Computed values

When Cd₃S₄Zn (#215) is calculated with DFT (PBEsol), the lowest Γ-point phonon frequency excluding acoustic modes (imaginary reported as negative) is 53.31 cm^-1.
When PbGe2SnTe5 (P3m1) (+2% biaxial strain in the (0001) plane) is calculated with DFT (PBE), the DOS within ~0.2 eV of E_F is 0.474 states/eV per atom.
When orthorhombic Se₂Si (under biaxial strain of +1.5% in the (001) plane, other dimensions fixed) is calculated with rev-vdW-DF2, the orientationally averaged effective hole mass (harmonic average) is 1.314 m₀.
We ran DFT (r2SCAN) on Ba₂O₆SnTi (#123) (uniaxial strain ∥ [001]: +1.2%) and found that its strain energy is 1.300 meV per atom and its uniaxial stress (tension positive) is 2.804 GPa.
We ran rSCAN on CeGa₂ (#191) (remark: doubtful: it includes the strain energy of another functional's geometry) and found that its ΔH_f is -0.67 eV atom⁻¹. Measurements on it find a formation enthalpy of -213.3 kJ/mol (high-temperature direct synthesis calorimetry).
When Fe₂LaO₆Sr (#155) is calculated with DFT (PBEsol), the net spin moment is 0.63 μB per atom.
When Cd₂MgNiO₄ (#156) is calculated with hybrid DFT (HSE06), the net spin moment is 0.25 μB per atom.
We ran DFT (PBE) on GeS₄Y₂ (#119) (uniaxially strained by +2.25% along [001], zero transverse strain) and found that its mean distance to the closest neighbouring atom is 2.738 Å, its distance from sulfur to the closest atom in its first coordination shell is 2.728 Å and its longest S bond length in the first coordination shell is 2.880 Å.
When CaCu5-type LaCu5 (P6/mmm) is calculated with DFT (PBE), the DOS within ~0.2 eV of E_F is 0.679 states/eV per atom.
We ran DFT (PBE) on Al₂FeRu (#123) (pressurized to 4 GPa) and found that its mean atomic volume is 12.6 Å³/atom.
We ran WC on Ge₃O₈Si (#12) (uniaxial strain ∥ [001]: -1.6%) and found that its calculated E_g is 2.40 eV.
We ran optB86b-vdW+U on Cd₂CoMgO₄ (#8) and found that its highest spin moment of any atom is 2.659 μB.